According to PBE+U, monoclinic potassium ytterbium tungstate has a formation energy of -2.52 eV atom⁻¹. At the r²SCAN level, rock-salt ZrC in Fm-3m shows an average volume per atom of 13.1 Å³ per atom. In the lab, it shows a volume of 12.98 Å³/atom (298 K, diffraction). At the revPBE+D3 level, helvine (Be₃Mn₄Si₃O₁₂S) (remark: D3 may have made this false) shows a calculated band gap of 2.61 eV. According to AM05, gamma-indium monoselenide (remark: it relaxed far from the starting structure) has a formation energy of -0.51 eV atom⁻¹. When it is measured, the formation enthalpy is -0.611 eV per atom (at 298 K). At the OFR2 level, Be2C in Fm-3m shows a formation energy of -0.23 eV atom⁻¹. Experiment gives it a formation enthalpy of -117 kJ/mol (298 K, solution calorimetry in hydrochloric acid). At the HSE06+D3 level, PdPb₂ in I4/mcm shows a unit cell dimension a of 6.716 Å and a cell length c of 5.848 Å. In experiments on it, a = 6.849, c = 5.833 Å (CuAl2 type, X-ray diffraction). According to vdW-DF-cx, cobalt triantimonide skutterudite has an average volume per atom of 22.9 Å³ per atom. In experiments on it, the volume is 23.05 Å³/atom (diffraction). At the optB88-vdW level, cobalt antimonate in P4₂/mnm shows a unit cell dimension a of 4.700 Å and a cell length c of 9.482 Å. When it is measured, a = 4.64, c = 9.25 Å (trirutile).